{"compound": "MoRuCo2", "space_group": "P4/mmm", "system": "on the lattice of TaRuCo2", "method": "SevenNet-l3i5 (machine-learned potential)", "remark": "without LO-TO splitting", "ω_max(Γ) [cm-1]": 209}
{"compound": "zinc-blende ZnS", "system": "-1.2% biaxial strain in the (001) plane", "method": "DFT-PBE", "remark": "without LO-TO splitting", "ω_max(Γ) [cm-1]": 271, "observed": "unstrained ZnS (F-43m): highest zone-centre phonon = 277.5 cm⁻¹ (16 K, Raman scattering)"}
{"compound": "2H-ZnSe", "method": "DFT-PBEsol", "remark": "without LO-TO splitting", "ω_max(Γ) [cm-1]": 214, "observed": "ZnSe (zinc blende, F-43m): highest zone-centre phonon = 205 cm⁻¹ (powder, 300 K, Raman scattering)"}
{"compound": "Al2GaN3", "space_group": "Immm", "method": "DFT-PBEsol", "remark": "without LO-TO splitting", "ω_max(Γ) [cm-1]": 645}
{"compound": "LiYS2", "space_group": "R-3m", "method": "DFT-PBEsol", "remark": "without LO-TO splitting", "ω_max(Γ) [cm-1]": 309}
{"compound": "kotulskite (PdTe)", "method": "DFT-PBE", "remark": "without LO-TO splitting", "ω_max(Γ) [cm-1]": 164}
{"compound": "B20 CoSi", "system": "at 3 GPa", "method": "PET-OMAD-S (machine-learned potential)", "remark": "without LO-TO splitting", "ω_max(Γ) [cm-1]": 445, "observed": "CoSi (P213) at ambient pressure: highest zone-centre phonon = 420 cm⁻¹ (single crystal, infrared reflectivity)"}
{"compound": "Ca2PCl", "space_group": "R-3m", "method": "DFT-PBEsol", "remark": "without LO-TO splitting", "ω_max(Γ) [cm-1]": 276}
{"compound": "BaPb2P2", "space_group": "P-3m1", "method": "PET-OMat-S+D3(BJ) (machine-learned potential)", "remark": "without LO-TO splitting", "ω_max(Γ) [cm-1]": 226}
{"compound": "TiSiO4", "space_group": "Cmmm", "method": "SevenNet-l3i5 (machine-learned potential)", "remark": "without LO-TO splitting", "ω_max(Γ) [cm-1]": 794}
{"compound": "PtAgCu2", "space_group": "I-4m2", "method": "DFT-r2SCAN", "remark": "without LO-TO splitting", "ω_max(Γ) [cm-1]": 209}
{"compound": "otavite (CdCO3)", "space_group": "R-3c", "system": "+0.75% uniaxial strain along [0001]", "method": "DFT-PBEsol", "remark": "without LO-TO splitting", "ω_max(Γ) [cm-1]": 1388, "observed": "unstrained CdCO3 (R-3c): highest zone-centre phonon = 1393 cm⁻¹ (powder, Raman at ambient conditions)"}